Computed values

| Crystal | Symmetry | Case | Functional | Volume [Å³/atom] | experiment |
|---|---|---|---|---|---|
| Cd2S3Zn | Imm2 | - | r2SCAN meta-GGA | 23.3 | - |
| AlAu4Cu5 | P-1 | - | r2SCAN meta-GGA | 14.2 | - |
| Co3Si2Th | P6/mmm | - | r2SCAN meta-GGA | 14.1 | - |
| Ni3ScSi2 | C2/m | - | r2SCAN meta-GGA | 13.0 | - |
| C36NTi30V6 | Cm | spin polarization neglected | r2SCAN meta-GGA | 9.8 | - |
| BaIn2Te4 | Cccm | - | r2SCAN meta-GGA | 39.0 | - |
| CoFeSi2 | P21 | - | r2SCAN meta-GGA | 10.7 | - |
| Mg16S15Sb | Fmm2 | - | r2SCANh | 23.2 | - |
| Ba2BiO6Y | R-3 | - | r2SCAN meta-GGA | 15.9 | Ba2BiO6Y (Fm-3m): volume 15.73 Å³/atom (diffraction) |
| L21 MnNi2Sn | - | - | r2SCAN meta-GGA | 13.7 | volume 13.85 Å³/atom (diffraction) |
| Sc2GeSe4 | Fd-3m | - | r2SCAN+rVV10 | 25.5 | - |
| Ba4LiO12Ta3 | Im-3m | - | r2SCAN meta-GGA | 13.9 | Ba4LiO12Ta3 (P63mc): volume 13.91 Å³/atom (diffraction) |